DFT results

Calculations on BiSeCl (space group P21/m) with rev-vdW-DF2 yield an average volume per atom of 29.9 Å3/atom. Calculations on orthorhombic Al2CuNi (space group Imm2, #44) (+2% equibiaxial strain in (001)) with PBEsol yield an average volume per atom of 13.0 Å3/atom. Calculations on CdMg3O4 (space group Pmm2) with LDA yield an average volume per atom of 12.4 Å3/atom. With LDA, we obtain for tetragonal GaNi5P (space group P4/mmm, #123) (+0.8% equibiaxial strain in (100)) an average volume per atom of 10.9 Å3/atom. With PBEsol, we obtain for trigonal GaTiMoC (space group P-3m1, #164) an average volume per atom of 13.1 Å3/atom. With r²SCAN, we obtain for Ta5Cr2 (space group R-3m) (+1.5% biaxial strain in the (0001) plane) an average volume per atom of 16.4 Å3/atom. With PBEsol, we obtain for monoclinic CuAg2FrSe2 (space group C2/m, #12) an average volume per atom of 32.0 Å3/atom. Calculations on fluorite TiO2 (space group Fm-3m) with GFN1-xTB (tight binding) yield an average volume per atom of 9.0 Å3/atom. Experimentally, TiO2 (P42/mnm) has a volume of 10.41 Å³/atom (diffraction). With SevenNet-l3i5 (machine-learned potential), we obtain for cubic Mo5Ti3 (space group Im-3m, #229) an average volume per atom of 15.9 Å3/atom. With SevenNet-0 (machine-learned potential), we obtain for orthorhombic AgNiRh2Co2 (space group Amm2, #38) an average volume per atom of 13.4 Å3/atom. Calculations on orthorhombic Zr2Te (space group Cmcm, #63) (+3% equibiaxial strain in (010)) with HSE06 yield an average volume per atom of 22.9 Å3/atom. Calculations on orthorhombic VNbN2 (space group Pmm2, #25) (uniaxially strained by +0.5% along [010]) with PBEsol yield an average volume per atom of 9.6 Å3/atom.